DFT results

- FeNi₂O₃ (P3̄m1, No. 164), +1.6% (101̄0) biaxial strain, out-of-plane dimension fixed: SevenNet-l3i5 (machine-learned potential) (remark: not the ground state) strain energy E_s 6.931 meV/atom, average in-plane stress (σ_xx + σ_yy)/2 (tensile > 0) 7.002 GPa
- PbZnS₂ (R3̄m, No. 166), (0001) in-plane biaxial strain of -4.5%: AM05 hole eff. mass (directional harmonic avg.) 0.418 m_e
- BaPbSr₂Hf₄O₁₂ (I4/mmm, No. 139), at 10 gigapascals: DFT-PBE cell parameter a 5.786 Å, lattice parameter c 16.37 Å, volumetric mass density 8.641 g/cm3, mean nearest-neighbor separation 2.206 Å, d_min(Hf–first shell) 2.029 Å, distance from Hf to its farthest first-shell neighbor 2.063 Å
- RuIr (P4/mmm, No. 123), (001) in-plane biaxial strain of +0.75%: DFT-PBEsol mean density of states in a window of roughly ±0.2 eV centred on E_F 0.911 states/eV per atom, average electron speed at the Fermi level 6.861 10⁵ m/s, strain energy E_s 3.001 meV/atom, average in-plane stress (σ_xx + σ_yy)/2 (tensile > 0) 4.822 GPa
- SiC (carborundum) (P6₃/mmc, No. 194), [112̄0] axis strained uniaxially by +1%: non-SCC DFTB (tight binding) atomic volume 11.5 Å³ per atom; vs experimental value: unstrained SiC (R3m): volume = 10.33 Å³/atom (diffraction)
- CaCdO2 (P4/mmm): LAK computed E_g 1.15 eV; vs experimental value: Cd0.5Ca0.5O (alloy, Fm-3m): optical gap = 2.83 eV
- CoCu (C2/m, No. 12), +1.12% shear, axes [001] and [010]: DFT-PBE mean nearest-neighbor separation 2.442 Å, d_min(Cu–first shell) 2.458 Å, distance from Cu to its farthest first-shell neighbor 2.645 Å
- CuF₂ (copper difluoride) (Pbca, No. 61), [100] axis strained uniaxially by +1%: rVV10 atomic volume 11.4 Å³ per atom; vs experimental value: unstrained CuF2 (P21/c): volume = 11.57 Å³/atom (diffraction)
- Hf₂NbVN₄ (C2/m, No. 12), [010] axis strained uniaxially by -1.6%: DFT-PBEsol mean density of states in a window of roughly ±0.2 eV centred on E_F 0.404 states/eV per atom, spin polarisation near the Fermi level -2.58 %, max. atomic spin moment m_s 0.381 μB, strain energy E_s 3.218 meV/atom, applied uniaxial stress (σ > 0 for tension) -6.128 GPa
- NbP (niobium monophosphide) (I4₁md, No. 109): DFT-PBEsol atomic volume 15.7 Å³ per atom
- TaW (Cmmm, No. 65), (100) in-plane biaxial strain of -1.2%: DFT-PBE mean density of states in a window of roughly ±0.2 eV centred on E_F 0.722 states/eV per atom, average electron speed at the Fermi level 6.447 10⁵ m/s, strain energy E_s 5.064 meV/atom, average in-plane stress (σ_xx + σ_yy)/2 (tensile > 0) -4.426 GPa
- Ba3HfZr2O9 (P4/mmm): SevenNet-l3i5 (machine-learned potential) Voigt–Reuss–Hill shear modulus 91.50 GPa, VRH Young's modulus 228.5 GPa, Poisson's ratio (Hill) 0.249, polycrystalline longitudinal sound velocity 6.405 km s⁻¹, transverse elastic wave velocity in the polycrystal 3.705 km s⁻¹, elastic Debye temperature θ_D 494.0 K